Calculated properties

We ran rVV10 on B3 Ca4 N6 Na1 in Im-3m and found that its minimum optical phonon frequency ω_min at the Γ point (imaginary modes negative) is 114.9 cm⁻¹. When As2 In5 P3 in Imm2 is calculated with GGA-PBEsol, the formation enthalpy is -0.20 eV/atom. We ran MACE-MPA-0+D3(BJ) (machine-learned potential) on Bi3SbTe6 in Cm and found that its V/N is 34.0 Å³ per atom. When Bi1 Nb1 Ti1 V1 in I4/mmm ((100) plane strained biaxially by +0.5%) is calculated with GGA-PBEsol (remark: without LO-TO splitting), the ω_max(Γ) is 249 cm⁻¹. When C1 Ge3 in P3m1 ((10-10) plane strained biaxially by -0.8%) is calculated with DFT-LDA, the V/N is 16.7 Å³ per atom. When As1 Ba2 Mn2 Ni2 Sb3 in C2 is calculated with GGA-PBEsol, the V/N is 22.5 Å³ per atom. When Bi1 Ni6 V1 in P4/mmm ((001) biaxial strain, ε_∥ = -3%, ε_⊥ = 0) is calculated with HSE (remark: without LO-TO splitting), the ω_max(Γ) is 316 cm⁻¹. We ran rVV10 on O2 Sc2 Se1 in P-3m1 and found that its calculated band-gap energy is 0.98 eV. Measurements on As1 Cu2 (P4/nmm) find a volume of 14.21 Å³/atom (diffraction). When As1 Cu2 in Immm is calculated with DFT-LDA, the V/N is 13.8 Å³ per atom. We ran r²SCAN on C1 Ge9 Si2 in P3m1 and found that its volumetric mass density is 4.867 g/cm^3, its ⟨d_NN⟩ is 2.322 Å, its a is 3.855 Å, its cell parameter along the c axis is 19.14 Å and its mean C-site bond distance (CN = 4) is 2.229 Å. When AlBN2 in Pm (+2.4% biaxial strain in the (100) plane) is calculated with rev-vdW-DF2, the total energy per atom referenced to zero strain is 8.901 meV per atom and the ⟨σ_∥⟩ (tension positive) is 6.006 GPa. In experiments on unstrained Ag1 Al1 Se2 (I-42d), the volume is 23.83 Å³/atom (diffraction). We ran r²SCAN on Ag1 Al1 Se2 in P-4m2 ((001) plane strained biaxially by +2.4%) and found that its V/N is 25.0 Å³ per atom. When bulk Janus 3R-MoSSe ((0001) plane strained biaxially by +0.75%) is calculated with PBEsol on HSE06 bands with spin–orbit coupling, the μ_e at 300 K (⊥ strained plane) is 1.529 cm2/V·s, the 300 K hole mobility μ_p, avg. over crystal directions is 225.3 cm2/V·s, the 300 K average hole mobility in the plane of the applied strain is 284.3 cm2/V·s and the out-of-plane hole mobility at 300 K (normal to the strain plane) is 107.5 cm2/V·s. We ran PET-OMat-S+D3(BJ) (machine-learned potential) on Sb2O3 in P31c and found that its minimum optical phonon frequency ω_min at the Γ point (imaginary modes negative) is -47.03 cm⁻¹. We ran HSE06+D3 on PNO2F6 in C2/m (at 3 GPa) and found that its lattice parameter b is 5.490 Å, its cell parameter along the c axis is 4.741 Å, its volumetric mass density is 2.912 g/cm^3 and its ⟨d_NN⟩ is 1.462 Å. When F2 O1 Se1 (Pca21) is measured, the volume is 16.44 Å³/atom (diffraction). When F2 O1 Se1 in Pca21 is calculated with r2SCAN+D3(BJ), the V/N is 15.8 Å³ per atom. We ran DFT-LDA on Mg2ZnNi in P4/mmm (remark: without LO-TO splitting) and found that its ω_max(Γ) is 356 cm⁻¹. We ran HSE on Ac1 Hg1 I1 O6 in P312 and found that its calculated band-gap energy is 3.10 eV. When Cu4 Si1 in I-42m is calculated with SOGGA, the calculated band-gap energy is 0.00 eV. When Ca1 K1 Rb1 Sb2 Sr1 in Pmm2 is calculated with optB88-vdW, the calculated band-gap energy is 1.42 eV. We ran rigid-ion Morse (force field) on O2 Sr1 Zn1 in P3121 and found that its G_H is 25.77 GPa, its Hill-averaged Young's modulus is 70.33 GPa, its C11 is 131.8 GPa, its C12 is 82.43 GPa, its C13 is 64.48 GPa and its C33 is 104.6 GPa. We ran HISS on Al3 Ga4 Sb7 in R3m and found that its V/N is 28.6 Å³ per atom. When Al1 Mo1 Ti1 W1 in P4mm is calculated with RPA@r2SCAN, the formation enthalpy is -0.18 eV/atom. When Au5 Cu1 in P-62m is calculated with GGA-PBEsol, the ρ_ab (phonon-limited, 300 K) is 3.631 uOhm cm, the e-ph resistivity at 300 K (I ∥ c) is 3.874 uOhm cm, the electron-phonon coupling strength λ is 0.221 and the mean free path l_e of conduction electrons at 300 K is 24.38 nm. When ZrNb5 in C2/m is calculated with r²SCAN, the electronic DOS in a window of about ±0.2 eV centered on the Fermi energy is 1.416 states/eV per atom. When Heusler TiCo2Si is calculated with MS1, the electronic DOS in a window of about ±0.2 eV centered on the Fermi energy is 0.216 states/eV per atom, the mean magnitude of the group velocity on the Fermi surface is 4.399 10⁵ m/s, the DOS spin polarization near E_F is 100 % and the largest on-site spin moment is 1.134 μ_B. We ran GGA-PBEsol on Au1 Ge1 Na1 Se2 in P2/c (remark: without LO-TO splitting) and found that its ω_max(Γ) is 244 cm⁻¹. When C1 Ge2 Si4 Sn1 in Cm ((001) plane strained biaxially by -3%) is calculated with r²SCAN (remark: without LO-TO splitting), the ω_max(Γ) is 756 cm⁻¹. When As1 Au1 Sr2 in Fm-3m is calculated with PBEsol on HSE06 bands with spin–orbit coupling, the mean mobility of electrons over crystal directions at 300 K is 347.7 cm2/V·s and the 300 K hole mobility μ_p, avg. over crystal directions is 319.2 cm2/V·s. We ran MS0 on Cu4 P2 Sr1 in R-3m and found that its formation enthalpy is -0.37 eV/atom. We ran r2SCAN+D3(BJ) on Cs1 S3 Si1 in P-1 (at the lattice parameters of CsSiSe3) and found that its calculated minimum direct band gap is 2.861 eV. We ran r2SCAN0 on Al4 Ga1 In1 Sb6 in P3m1 and found that its calculated band-gap energy is 1.63 eV.